r²SCAN predicts that La₅GdO₈ [#156] has an atomic volume of 17.9 Å³ per atom.
r²SCAN gives the (001) surface of HfZn3 [Cmcm] a surface energy per unit area of 1.60 J/m².
r²SCAN gives AuAl [#63] an atomic volume of 16.8 Å³ per atom.
HSE06 gives K₈SrCdW₄ReO₂₀(AsO₄) [#1] a magnetic moment of 0.00 μB/atom.
r²SCAN gives Be₂SiON₂ [#36] a formation energy from the elements of -1.89 eV/atom.
r²SCAN predicts that ordered ScVSn₀.₅Ge₀.₅ [#107] has a formation energy from the elements of -0.56 eV/atom.
r²SCAN predicts that Fe4Ge3 [P21/m] has a magnetic moment of 0.00 μB/atom.
r²SCAN gives Mn₅GeB₂ [#140] a formation energy from the elements of -0.26 eV/atom.
r²SCAN gives the (110) surface of Cs₃PdPb₄ [#59] a WF of 1.82 eV.
r²SCAN gives Sr₃ZrSe₅ [#14] a crystal density of 4.33 g/cm³, an energy relative to competing phases of 30 meV per atom and a cohesive energy of the solid of 4.71 eV/atom.
r2SCAN+U+rVV10 gives CrRuSbO₇ [#9] a magnetic moment of 0.20 μB/atom.
r2SCAN+rVV10 predicts that MnCuZnP₂ [#8] has an atomic volume of 15.5 Å³ per atom.
r²SCAN gives CsCoPdAs₂ [#119] a highest magnetic moment on any atom of 1.74 μ_B, a net magnetization of 0.00 T, a magnitude of the spin polarization at the Fermi level of 0.00 % and a min(E_non-FM) − EFM of -77 meV per magnetic atom.
RPBE against the same mixture relaxed again predicts that NbCoB [P-62m] (compare: mixture) has an E_RPBE(compound) − E_RPBE(competing-phase mixture) of -18 meV per atom.
r2SCAN+rVV10 gives Ca₂Si [#189] an incompressibility of 42 GPa.
r2SCAN+rVV10 gives the (101̄2) surface of MgAs₂O₆ [#162] an ionization potential of 7.73 eV.
Experiment gives BiOF (P4/nmm) a volume of 14.57 Å³/atom (diffraction). r²SCAN gives zavaritskite (BiOF) [#129] an atomic volume of 14.5 Å³ per atom.
r²SCAN gives SrCdAlF7 [Pccn] a magnetic moment of 0.00 μB/atom.
r2SCAN+U gives KFe₂Ge₄O₁₁(OH) [#12] a highest magnetic moment on any atom of 3.98 μ_B, a net magnetization of 0.00 T and a min(E_non-FM) − EFM of -9 meV per magnetic atom.
In the lab, Na2Mn(SO4)2·2H2O (P21/c) shows a density of 2.741 g/cm³ (directly measured density). r2SCAN+U gives kröhnkite-type Na₂Mn(SO₄)₂·2H₂O a crystal density of 2.77 g/cm³ and an energy relative to competing phases of -3 meV per atom.
r2SCAN with spin-orbit coupling gives ordered Hg₀.₅Zn₀.₅As₂ [#5] an Eg (r2SCAN+SOC) of 0.61 eV.
diffusion Monte Carlo on cohesion (with LDA's fixed nodes, against r2SCAN) predicts that Mg₃NF₃ [#221] has a ΔE_coh (DMC − DFT) of -0.06 eV/atom.
PBEsol predicts that Lu₄FeCo₃C₄ [#47] has an atomic volume of 13.8 Å³ per atom.
Experimentally, BiNbO4 (P-1) has a volume of 13.55 Å³/atom (diffraction). r²SCAN predicts that BiNbO₄ [#143] has an atomic volume of 21.0 Å³ per atom.
r2SCAN+U predicts that Fe₂MoO₆ [#136] has a highest magnetic moment on any atom of 3.96 μ_B, a net magnetization of 0.00 T and a min(E_non-FM) − EFM of -100 meV per magnetic atom.
r2SCAN+rVV10 gives InO [I4/mmm] a crystal density of 6.03 g/cm³ and a cohesive energy of the solid of 4.32 eV/atom.
r2SCAN+rVV10 predicts that CuTiSbS₄ [#31] has a formation energy from the elements of -0.82 eV/atom.
r²SCAN predicts that NbFe₂Rh₃ [#123] has an atomic volume of 13.6 Å³ per atom.
r²SCAN gives La₃Au₅Si₂ [#12] (no spin) a crystal density of 10.44 g/cm³, a cohesive energy of the solid of 4.65 eV/atom and a N(EF) of 0.661 per eV per atom.
r²SCAN predicts that SrTl₂ [#194] has a formation energy from the elements of -0.45 eV/atom.
r²SCAN gives Ti₅Si₂O [#62] a formation energy from the elements of -1.23 eV/atom.
rev-vdW-DF2 gives NiGaS₂ [#164] a formation energy from the elements of -0.51 eV/atom.